Calculated properties

Formula	Symmetry	Functional	Result	expt.
scheelite-type KTcO<sub>4</sub>	-	r²SCAN+rVV10	average volume per atom 16.2 Å^3/atom	volume 16.99 Å³/atom (diffraction)
(20-21)-oriented ZrOs<sub>2</sub> surface	P6<sub>3</sub>/mmc, #194	DFT-r2SCAN	surface formation energy 2.92 J/m^2	-
KLaHf<sub>2</sub>Au<sub>4</sub>Ga<sub>4</sub>	P-6m2, #187	r²SCAN+rVV10	net spin moment 0.00 μ_B/atom	-
(110)-oriented Y<sub>2</sub>MgGeO<sub>6</sub> surface	Pmc2<sub>1</sub>, #26	DFT-r2SCAN	χ (semilocal DFT) 2.95 eV; ionization potential (semilocal DFT) 6.22 eV	-